{"compound": "BaNb7O9", "space_group": "P4/mmm", "method": "rev-vdW-DF2", "DOS near E_F (about ±0.4 eV) [states/eV per atom]": 0.293}
{"compound": "BaEuH2Cl2", "space_group": "Imma", "method": "DFT-PBEsol", "average distance from Ba to its 4 nearest neighbors [angstrom]": 2.624}
{"compound": "BaMg2MnSe4", "space_group": "P2_1/m", "system": "neutral point defect V_Se (next to 4 Mg), 32-atom supercell", "method": "N12", "total spin magnetic moment of the cell [Bohr magnetons]": 0.004, "highest spin magnetic moment among all atomic sites [Bohr magnetons]": 3.790}
{"compound": "Ba2Ga3Si", "space_group": "Fmmm", "system": "As substituting for Si, 1 in 4", "method": "DFT-HSE06", "DOS near E_F (about ±0.4 eV) [states/eV per atom]": 0.306}
{"compound": "Sc3AsTe3", "space_group": "P2_1/m", "system": "point defect Se_As, 1 in every 4 substituted", "method": "DFT-HSE06", "DOS near E_F (about ±0.4 eV) [states/eV per atom]": 0.147}
{"compound": "SrOsO3", "space_group": "C2/m", "system": "(001) surface plane, thickness t = 4.1 Å", "method": "DFT-PBEsol", "ionisation energy [eV]": 4.07}
{"compound": "LaRhPdP2", "space_group": "P4/nmm", "system": "(100) surface, 8.4 Å film", "method": "DFT-r2SCAN", "surface energy [J/m²]": 1.23}
{"compound": "FeCo3Ni8", "space_group": "P-31m", "system": "Au substituting for Ni (next to 3 Fe and 9 Ni), 1 in 24", "method": "DFT-r2SCAN", "remark": "doubtful", "total spin magnetic moment of the cell [Bohr magnetons]": 41.67}
{"compound": "ruthenium trioxide (RuO3)", "space_group": "P6_322", "system": "(11-20) surface plane, thickness t = 4.7 Å", "method": "DFT-PBEsol", "DOS near E_F (about ±0.2 eV) [states/eV per atom]": 0.628}
{"compound": "AuCu5Sn4", "space_group": "P1", "method": "r²SCAN+D3(BJ)-ATM", "DOS near E_F (about ±0.4 eV) [states/eV per atom]": 0.296}
{"compound": "LiMnPO4", "space_group": "Cmcm", "system": "neutral O vacancy (3-fold site), 28-atom cell, from the pure elements", "method": "DFT-HSE06", "remark": "not the ground state; doubtful: it includes the strain energy of another functional's geometry", "formation enthalpy [eV]": 4.79}
{"compound": "ScNiSn", "space_group": "P-62m", "system": "(10-10) surface plane, thickness t = 6.2 Å", "method": "DFT-PBEsol", "surface energy [J/m²]": 1.64}
{"compound": "TaTcIrAl", "space_group": "F-43m", "method": "PBEsol+DMFT", "long-time d-shell moment in the paramagnet (maximum over sites) [Bohr magnetons]": 0.000, "largest unscreened (instantaneous) d-shell local moment [Bohr magnetons]": 1.558}
{"compound": "PdNiSn2", "space_group": "P-3m1", "system": "(10-10) surface plane, thickness t = 10.4 Å", "method": "AM05", "remark": "doubtful", "DOS near E_F (about ±0.2 eV) [states/eV per atom]": 0.512}
{"compound": "PtTeSe4", "space_group": "P-1", "system": "sheet, 1 layer", "method": "TM", "remark": "doubtful: it includes the strain energy of another functional's geometry", "enthalpy of formation [eV per atom]": -0.06}
{"compound": "ThIn2PbTe4", "space_group": "P2/m", "method": "DFT-r2SCAN", "unit-cell edge length a [angstrom]": 7.954, "lattice constant b [angstrom]": 4.589, "cell length c [angstrom]": 8.370}
{"compound": "NiPt", "space_group": "C2/m", "system": "neutral point defect V_Pt (next to 8 Ni and 4 Pt), 32-atom supercell, Ni-rich conditions", "method": "DFT-PBEsol", "remark": "doubtful: it relaxed to a cell whose proportions differ from the given one's by over 8%", "formation enthalpy [eV]": 1.74}
{"compound": "Sn4SbP2", "space_group": "R-3m", "method": "DFT-r2SCAN", "bulk modulus K [GPa]": 52}
{"compound": "ZrSSe", "space_group": "Pmn2_1", "method": "SOGGA", "computed max. energy gap near E_F [eV]": 0.602, "computed E_LUMO − E_HOMO [eV]": 0.602, "measured": "ZrSSe (alloy, P-3m1): band gap = 1.32 eV (optical absorption)"}
{"compound": "V9W", "space_group": "P21/m", "system": "(010) surface, 8.4 Å film", "method": "WC", "electron work function [eV]": 4.46}
{"compound": "RhCo8", "space_group": "I4/mmm", "system": "neutral point defect Rh_Co (next to 11 Co and 1 Rh), 27-atom supercell, Rh-rich conditions", "method": "DFT-HSE06", "remark": "doubtful: it includes the strain energy of another functional's geometry", "formation enthalpy [eV]": 0.14}
{"compound": "K2CuIrH6", "space_group": "P-3m1", "system": "neutral Ir vacancy, 60-atom cell, from the pure elements", "method": "DFT-HSE06", "remark": "doubtful: it includes the strain energy of another functional's geometry", "formation enthalpy [eV]": 7.16}
{"compound": "Rb2KMnF6", "space_group": "I4/m", "system": "point defect O_F (4-fold site), 1 in every 18 substituted", "method": "r²SCAN+rVV10", "total spin magnetic moment of the cell [Bohr magnetons]": 11, "highest spin magnetic moment among all atomic sites [Bohr magnetons]": 3.435}
{"compound": "Be12Pd", "space_group": "I4/mmm", "system": "neutral H interstitial, 52-atom cell", "method": "HSEsol", "DOS near E_F (about ±0.4 eV) [states/eV per atom]": 0.119}
{"compound": "Fe11Si5", "space_group": "Pm-3m", "method": "PBEsol+SOC", "DOS near E_F (about ±0.4 eV) [states/eV per atom]": 0.790, "highest spin magnetic moment among all atomic sites [Bohr magnetons]": 2.528, "magnitude of the largest atomic orbital magnetic moment [Bohr magnetons]": 0.049}
{"compound": "MgZrPdZn", "space_group": "F-43m", "system": "(110) surface plane, thickness t = 9.2 Å", "method": "DFT-r2SCAN", "DOS near E_F (about ±0.2 eV) [states/eV per atom]": 0.613}
{"compound": "Ir4BiSb3Se4", "space_group": "R3", "method": "DFT-HSE06", "atomic volume [Å³/atom]": 20.0}
{"compound": "W3Ir2Ni", "space_group": "Amm2", "method": "DFT-r2SCAN", "unit-cell edge length a [angstrom]": 13.14, "lattice constant b [angstrom]": 2.757, "cell length c [angstrom]": 4.788, "mass density [g cm⁻³]": 19.04, "mean NN distance [angstrom]": 2.687, "average distance from W to its 12 nearest neighbors [angstrom]": 2.735}
{"compound": "chalcopyrite magnesium silicon arsenide", "system": "point defect Y_Mg, 1 in every 16 substituted", "method": "Hartree-Fock", "remark": "doubtful", "total spin magnetic moment of the cell [Bohr magnetons]": 1}
{"compound": "RbAg3Br6", "space_group": "P1", "system": "neutral point defect V_Br (site 1 of 6), 30-atom supercell", "method": "r²SCANh", "computed max. energy gap near E_F [eV]": 2.316, "computed E_LUMO − E_HOMO [eV]": 0.000}
{"compound": "Ti2Al", "space_group": "P-62m", "system": "(10-10) surface plane, thickness t = 13.0 Å", "method": "SG4", "computed E_g [eV]": 0.00}
{"compound": "Na2SnGeF4Br2", "space_group": "Pm", "method": "PET-MAD-S 1.6 (machine-learned potential)", "atomic volume [Å³/atom]": 20.2}